GeSb2SeTe3, sheet, +3% biaxial strain in its plane
functional: DFT-LDA
computed band gap: 0.00 eV

trigonal selenium (P3221), at 1 GPa
functional: HSE
computed band gap: 0.95 eV
experiment: Se (hexagonal selenium, P3121) at ambient pressure: band gap 1.8 eV (quoted experimental value)

hexagonal molybdenum phosphide, +0.8% uniaxial strain along [11-20]
functional: GGA-PBE
computed band gap: 0.00 eV
experiment: unstrained MoP (P-6m2): band gap 0 eV (a metal, no gap)

BiAlO3 (R3m)
functional: DFT-LDA
computed band gap: 2.10 eV